Computed values

When tetragonal Sn₂CoCr₃ in P4mm is calculated with N12, the DOS near EF (about ±0.4 eV) is 1.107 states/eV per atom, the electron spin polarization in an energy window around EF is 3.48 % and the max. atomic spin moment ms is 2.261 Bohr magnetons.

When MnP-type ZrTe is calculated with HSE06, the formation energy is -1.05 eV atom⁻¹.

We ran EAM (force field) on monoclinic Ag₂Au₃ in C2/m (at 4 GPa) and found that its wavenumber of the lowest-lying optical phonon at the Brillouin zone centre (negative if imaginary) is 67.95 cm⁻¹.

When Sr3BPO3 in P63/mmc is calculated with r²SCAN (remark: without LO-TO splitting), the highest phonon wavenumber at q = 0 (without LO–TO splitting) is 1255 cm⁻¹.

When cubic Pt₃PdTi₄Ge₄ in P-43m is calculated with HSE06, the volume is 17.3 Å3/atom.

We ran r²SCAN on alpha-MgSO₄ (at 7.5 GPa) and found that its compression modulus is 116 GPa. As measured, MgSO4 (Cmcm) has a bulk modulus of 64.11 GPa (neutron powder diffraction to 6.4 GPa at room temperature).

When KNa2ZnH5 in Immm is calculated with r²SCAN, the density ρ is 2.229 g cm⁻³, the average nearest-neighbor distance is 2.072 Å, the a-axis lattice constant is 3.650 Å, the unit-cell parameter b is 5.780 Å, the c is 10.98 Å and the mean Zn-site bond distance (CN = 6) is 1.871 Å.

When hexagonal AlAuNiZr in P-6m2 is calculated with SevenNet-0 (machine-learned potential), the compression modulus is 146 GPa.

We ran PET-OMAD-S (machine-learned potential) on monoclinic Ta₂Ba₂O₇ in C2/m and found that its isotropic shear modulus μ (Hill approximation) is 17.81 GPa, its aggregate Young's modulus Y (VRH) is 49.64 GPa, its Poisson's ratio (Hill) is 0.393, its longitudinal sound velocity vl (polycrystalline) is 4.192 km s⁻¹, its transverse elastic wave velocity in the polycrystal is 1.758 km s⁻¹ and its θD from elastic constants is 219.5 K.

When NaRa2O6Br in Fm-3m (-1.5% biaxial strain in the (001) plane) is calculated with PBEsol, the wavenumber of the lowest-lying optical phonon at the Brillouin zone centre (negative if imaginary) is 90.78 cm⁻¹.

When hexagonal SnCu₂Mg₄Ge in P-6m2 is calculated with PET-MAD-S 1.6 (machine-learned potential) (remark: without LO-TO splitting), the highest phonon wavenumber at q = 0 (without LO–TO splitting) is 292 cm⁻¹.

We ran B3LYP on trigonal InRaO₆I in P312 and found that its computed minimum direct band gap is 4.033 eV.

We ran PBEsol+DMFT on trigonal Ga₂Ni₂MgLa in P-3m1 and found that its largest local d moment surviving at long times in the paramagnet is 0.051 Bohr magnetons, its largest unscreened (instantaneous) d-shell local moment is 0.967 Bohr magnetons and its quasiparticle mass enhancement is 1.147.

When L12 Ni₃Pt is calculated with EAM (force field) (remark: without LO-TO splitting), the highest phonon wavenumber at q = 0 (without LO–TO splitting) is 287 cm⁻¹.

We ran TM on trigonal GaHgCl in P3m1 and found that its direction-averaged hole mass mh (harmonic mean) is 0.565 m0.

When BaTiP2S8 in P-3 (+4.5% biaxial strain in the (0001) plane) is calculated with vdW-DF-C09, the volume is 22.3 Å3/atom.

When trigonal SnIn₂Pd₉ in P-3m1 is calculated with PBEsol, the volume is 15.7 Å3/atom.

We ran r²SCAN on monoclinic Mg₃SSeTe in Cm and found that its a-axis lattice constant is 14.13 Å, its unit-cell parameter b is 4.260 Å, its c is 5.988 Å, its density ρ is 3.168 g cm⁻³, its average nearest-neighbor distance is 2.536 Å and its average bond length from Mg to its 4 closest atoms is 2.611 Å.

We ran PET-MAD-S 1.6 (machine-learned potential) on hexagonal AlNaAsH in P6₃mc (at 9 GPa) and found that its wavenumber of the lowest-lying optical phonon at the Brillouin zone centre (negative if imaginary) is 93.22 cm⁻¹.

When TiNiCuAl in P-6m2 (on the lattice of ZrNiCuAl) is calculated with r²SCAN, the phonon-limited in-plane resistivity ρab at 300 K is 73.84 uOhm cm, the c-axis electron-phonon resistivity at 300 K is 326.7 uOhm cm, the λ is 1.192 and the 300 K electron mean free path is 2.746 nm.

When triclinic Ga₂Al₂CaO₇ in P-1 is calculated with WC (remark: doubtful: it includes the strain energy of another functional's geometry), the formation energy is -2.54 eV atom⁻¹.

When Sc2NO in C2/m is calculated with SCAN, the DOS near EF (about ±0.4 eV) is 0.270 states/eV per atom.

When orthorhombic MoW in Cmmm is calculated with HSE06, the computed energy band gap is 0.00 eV.

When orthorhombic Ga₅P₄Sb in Imm2 is calculated with r2SCAN+D4, the formation energy is -0.42 eV atom⁻¹.

When hexagonal LiScO₂ in P6₃/mmc is calculated with rigid-ion Morse (force field), the volume is 12.9 Å3/atom.

When orthorhombic Cu₂CaGeS₄ in I222 is calculated with PET-OMat-S (machine-learned potential), the compression modulus is 55 GPa.

We ran r²SCAN on rhombohedral AlGaSb₂ in R3m (+1.2% biaxial strain in the (0001) plane) and found that its strain energy per atom is 3.103 meV atom⁻¹ and its direction-averaged in-plane stress σip (positive for tension) is 1.430 GPa.

We ran r²SCAN on tetragonal LiPtTi₄ in P4/mmm (-0.8% biaxial strain in the (110) plane) and found that its a-axis lattice constant is 3.053 Å, its c is 10.67 Å, its density ρ is 6.572 g cm⁻³, its average nearest-neighbor distance is 2.754 Å, its smallest first-neighbour distance of titanium is 2.703 Å and its longest Ti–neighbour distance in the first coordination sphere is 3.379 Å.

We ran LDA (VWN) on NbTeS in P2/m and found that its DOS near EF (about ±0.4 eV) is 0.555 states/eV per atom.

When NaLiAg2HfS4 in P-42m (-1% biaxial strain in the (001) plane) is calculated with r²SCAN (remark: without LO-TO splitting), the highest phonon wavenumber at q = 0 (without LO–TO splitting) is 433 cm⁻¹.

We ran LDA on tetragonal YGeTe in P4/nmm and found that its DOS near EF (about ±0.2 eV) is 0.513 states/eV per atom.

We ran PBEsol on orthorhombic MoNb₂Zr in Cmmm (remark: doubtful: the k-mesh, or the interpolation on it, may be too coarse) and found that its a-axis lattice constant is 4.560 Å and its unit-cell parameter b is 4.561 Å.